[DFT (PBE)] YLa3O6 (P3m1, #156), under biaxial strain of +0.5% in the (0001) plane: computed band gap = 3.92 eV
[LAK] Fe8NbHf3 (P3m1, #156): density of states within about 0.4 eV of the Fermi level = 0.520 states/eV per atom, spin polarisation near the Fermi level = 17.83 %, largest spin moment on one atom = 2.629 μB
[rVV10] ordered W0.25Mo0.75Te2 (Pmm2, #25), +2% biaxial strain in (010), no Poisson relaxation: mean distance to the nearest neighbour = 2.781 Å, shortest distance from Mo to its first shell of neighbours = 2.781 Å, longest distance from Mo to its first shell of neighbours = 2.785 Å
[DFT (PBE)] SrBaOSe (P4/mmm, #123), under 2 GPa pressure: volume = 26.5 Å³/atom
[rSCAN] AlFeBi2O6 (C2/m, #12) (remark: doubtful: the result may owe much to the strain of another method's geometry): net moment = 0.46 μB/atom
[PET-OMat-S (machine-learned potential)] GeHf2N4 (P21/m, #11) (remark: without LO-TO splitting): top optical phonon = 849 cm-1
[HSE06@PBE] SnS2, sheet, +3% biaxial strain in its plane: ionization energy = 7.55 eV
[DFT (PBE)] Zn2MgO3 (P-3m1, #164), under 12 GPa pressure: computed band gap = 2.06 eV; vs measured: Zn2MgO3 (alloy, P63mc): band gap = 3.99 eV (film, optical transmission)
[DFT (PBE)] Sn4Ge3 (C2/m, #12), under 4 GPa pressure: lattice constant a = 13.16 Å, lattice constant b = 4.264 Å, lattice constant c = 6.715 Å, density = 6.915 g/cm³, mean distance to the nearest neighbour = 2.856 Å, shortest distance from Ge to its first shell of neighbours = 2.761 Å
[DFT (PBE)] Co2TaCu (P4/mmm, #123): resistivity times mean free path, ρλ (mean over directions) = 15.97 10⁻¹⁶ Ω m², resistivity times mean free path, ρλ (in the basal plane) = 13.55 10⁻¹⁶ Ω m², resistivity times mean free path, ρλ (along c) = 24.86 10⁻¹⁶ Ω m²
[CHGNet 0.3.0 (machine-learned potential)] AgAu (Pm, #6): volume = 18.0 Å³/atom
[GFN1-xTB (tight binding)] InGa3Al2P6 (Cm), +1.6% biaxial strain in the (100) plane: energy relative to the unstrained cell = 5.059 meV/atom, mean in-plane stress, positive in tension = 2.204 GPa
[DFT (PBE)] ordered Sc0.75Al0.25N (Pm, #6), -3% biaxial strain in (010), no Poisson relaxation: mean in-plane stress, positive in tension = -11.11 GPa
[DFT (PBE)] SnAgAu2 (P-6m2, #187): volume = 22.8 Å³/atom
[DFT (PBEsol)] CoRuTaTi (Pmmm, #47): density of states within about 0.2 eV of the Fermi level = 0.758 states/eV per atom, mean Fermi velocity = 3.382 10⁵ m/s, spin polarisation near the Fermi level = 22.57 %, shear modulus (Hill average) = 81.36 GPa, Young's modulus (Hill average) = 218.0 GPa, largest spin moment on one atom = 1.202 μB
[DFT (PBEsol)] NiYC2 (Amm2, #38): energy of formation = -0.41 eV/atom
[DFT-LDA] InIr4Fe3 (Pmmm, #47): net moment = 1.42 μB/atom
[DFT (PBEsol)] MnZnSb2 (P4/nmm, #129) (remark: not the ground state; doubtful): density of states within about 0.2 eV of the Fermi level = 0.739 states/eV per atom
[PET-OMat-S (machine-learned potential)] GaZn2LaAs (P4/nmm, #129): bulk modulus = 67 GPa
[PBE0] rutile (titanium dioxide), under 4.5 GPa pressure: computed smallest direct gap = 4.103 eV; vs measured: TiO2 (rutile, P42/mnm) at ambient pressure: smallest direct gap = 3.2 eV
[HSE06 hybrid DFT] β-Si3N4 (P63/m), -2.4% biaxial strain in the (0001) plane: computed smallest direct gap = 5.670 eV; vs measured: unstrained Si3N4 (cubic spinel, Fd-3m): band gap = 4.8 eV (powder, soft X-ray absorption and emission spectroscopy)
[MACE-MPA-0 (machine-learned potential)] Ga2Ag3Co3 (Pmmm, #47) (remark: without LO-TO splitting): top optical phonon = 219 cm-1
[PET-MAD-S 1.6 (machine-learned potential)] ordered Hf0.5Zr0.5N (P4/mmm, #123), under biaxial strain of +0.8% in the (001) plane: energy relative to the unstrained cell = 2.555 meV/atom, mean in-plane stress, positive in tension = 4.216 GPa
[GFN1-xTB (tight binding)] TiS2 (P-3m1), -3% biaxial strain in the (0001) plane (remark: doubtful: it relaxed to a cell whose proportions differ from the given one's by over 8%): volume = 16.6 Å³/atom; vs measured: unstrained TiS2 (P-3m1): volume = 19.14 Å³/atom (diffraction)